Computed values

Calculations on a 2D sheet of WMoNb₂Se₈ with DFT (PBEsol) yield a work function of 5.48 eV.
With DFT (LDA), we obtain for the (010) surface plane of NbTiB₂ in Amm2, orthorhombic (8.2 Å thick) a work function of 3.69 eV.
With DFT (PBEsol), we obtain for the (110) surface plane of CrTiN₂ in P4/mmm, tetragonal (4.2 Å thick) a work function of 3.36 eV.
Experiment gives TaS2 (P-3m1) a work function of 5.2 eV. With r²SCAN+D3(BJ), we obtain for a sheet of 1T-TaS2 in P-3m1 (3 layers) a work function of 5.13 eV.
Calculations on the (001) surface of IrCo in C2/m (12.9 Å film) with DFT (PBEsol) yield a work function of 5.24 eV.
Calculations on the (100) surface of WMoSi4 in C2/m (7.8 Å film) with DFT (PBEsol) yield a work function of 4.50 eV.
Calculations on the (112̄0) surface plane of ZrMgN₂ in R3̄m, rhombohedral (4.8 Å thick) with rVV10 yield a work function of 3.77 eV.
Calculations on a 2D sheet of 1T-TiSe₂ in P3̄m1, trigonal (number of layers: 2) with r²SCAN+rVV10 yield a work function of 5.50 eV.
With DFT (r2SCAN), we obtain for the (11-20) surface of NiAs-type NiTe in P63/mmc (7.9 Å film) a work function of 4.68 eV.
Calculations on the (001) surface plane of SnCu₂Au in Cmcm, orthorhombic (8.8 Å thick) with DFT (PBEsol) yield a work function of 4.64 eV.
Measurements on WN (phase not stated) find a work function of 5 eV (capacitor top electrode material). Calculations on the (101̄0) surface plane of WN in P6₃/mmc, hexagonal (9.8 Å thick) with DFT (PBE) yield a work function of 5.12 eV.
With DFT (PBEsol), we obtain for a (0001) film of Sb (about 7 Å thick) a work function of 4.46 eV.